With r2SCAN+U, we obtain for monoclinic Ni5GeO4(BO3)2 (C2/c) a maximum local magnetic moment of 1.69 μB, a magnetic polarization J of 0.00 T and a ferromagnetic stabilization energy relative to the lowest competing magnetic order of -27 meV per magnetic atom.
Calculations on orthorhombic AlTiSe3 (Pnma) with r2SCAN+rVV10 yield a maximum local magnetic moment of 0.64 μB, a magnetic polarization J of 0.00 T, a magnitude of the spin polarization at the Fermi level of 0.00 % and a ferromagnetic stabilization energy relative to the lowest competing magnetic order of -10 meV per magnetic atom.
Calculations on RbBa3SrFe4TaO13 (P63mc) with DFT (r2SCAN) yield a maximum local magnetic moment of 3.77 μB, a magnetic polarization J of 0.00 T and a ferromagnetic stabilization energy relative to the lowest competing magnetic order of -392.6 meV per magnetic atom.
Calculations on Eu2Y2Se5 (C2/m) with DFT (r2SCAN) (remark: the magnetic order is undecided) yield a maximum local magnetic moment of 6.84 μB, a magnetic polarization J of 0.61 T, a magnitude of the spin polarization at the Fermi level of 99 % and a ferromagnetic stabilization energy relative to the lowest competing magnetic order of 0.0 meV per magnetic atom.
With r2SCAN+U, we obtain for cubic CuFeO2 (I2_13) a maximum local magnetic moment of 3.76 μB, a magnetic polarization J of 0.00 T and a ferromagnetic stabilization energy relative to the lowest competing magnetic order of -174 meV per magnetic atom. Experiment gives CuFeO2 (delafosite, R-3m) an ordered moment of 4.4 μB (for Fe). Experiment gives CuFeO2 (delafossite, rhombohedral, R-3m) a saturation moment per atom of 1.25 μB (powder, in a saturating field, 8 K, pulsed-field magnetization).
With DFT (r2SCAN), we obtain for orthorhombic Y12Fe2Ru3Pb (Immm) a maximum local magnetic moment of 2.17 μB, a magnetic polarization J of 0.09 T, a magnitude of the spin polarization at the Fermi level of 15 % and a ferromagnetic stabilization energy relative to the lowest competing magnetic order of 19 meV per magnetic atom.
Calculations on orthorhombic BiOsO4 (Pnna) with DFT (r2SCAN) yield a maximum local magnetic moment of 1.13 μB, a magnetic polarization J of 0.00 T and a ferromagnetic stabilization energy relative to the lowest competing magnetic order of -201 meV per magnetic atom.
Calculations on orthorhombic LaMoO3 (Pnma) with hybrid DFT (HSE06) yield a maximum local magnetic moment of 1.55 μB, a magnetic polarization J of 0.00 T and a ferromagnetic stabilization energy relative to the lowest competing magnetic order of -168 meV per magnetic atom.
Calculations on orthorhombic Al2V3SiO8 (Amm2) with r2SCAN+U yield a maximum local magnetic moment of 2.15 μB, a magnetic polarization J of 0.00 T and a ferromagnetic stabilization energy relative to the lowest competing magnetic order of -305 meV per magnetic atom.
With r2SCAN+U, we obtain for orthorhombic Fe2Mo2O9 (Cmc2_1) a maximum local magnetic moment of 3.67 μB, a magnetic polarization J of 0.00 T and a ferromagnetic stabilization energy relative to the lowest competing magnetic order of -169 meV per magnetic atom.
With DFT (r2SCAN), we obtain for hexagonal Rb3Ba5Ni4Ir4O24 (P-6m2) (remark: the magnetic order is undecided) a maximum local magnetic moment of 1.76 μB, a magnetic polarization J of 0.00 T, a magnitude of the spin polarization at the Fermi level of 0.00 % and a ferromagnetic stabilization energy relative to the lowest competing magnetic order of -1 meV per magnetic atom.
With DFT (r2SCAN), we obtain for monoclinic Ba3CS (C2/m) (remark: the magnetic order is undecided) a maximum local magnetic moment of 0.11 μB, a magnetic polarization J of 0.01 T and a magnitude of the spin polarization at the Fermi level of 44 %.
Calculations on orthorhombic Sr3Cu2O4 (Cmcm) with DFT (r2SCAN) yield a maximum local magnetic moment of 0.46 μB, a magnetic polarization J of 0.00 T, a magnitude of the spin polarization at the Fermi level of 0.00 % and a ferromagnetic stabilization energy relative to the lowest competing magnetic order of -65 meV per magnetic atom.
Calculations on Cr2SiOSe4 (C2/m) with r2SCAN+rVV10 (remark: the magnetic order is undecided) yield a maximum local magnetic moment of 3.32 μB, a magnetic polarization J of 0.42 T, a magnitude of the spin polarization at the Fermi level of 98 % and a ferromagnetic stabilization energy relative to the lowest competing magnetic order of 0.0 meV per magnetic atom.
Calculations on monoclinic Gd2Zn2O5 (P2/m) with DFT (r2SCAN) (remark: the magnetic order is undecided) yield a maximum local magnetic moment of 6.84 μB, a magnetic polarization J of 0.45 T and a ferromagnetic stabilization energy relative to the lowest competing magnetic order of -3 meV per magnetic atom.
With r2SCAN+rVV10, we obtain for monoclinic Cr2SiSe5 (P2_1/m) (remark: the magnetic order is undecided) a maximum local magnetic moment of 2.91 μB, a magnetic polarization J of 0.00 T and a ferromagnetic stabilization energy relative to the lowest competing magnetic order of -0.7 meV per magnetic atom.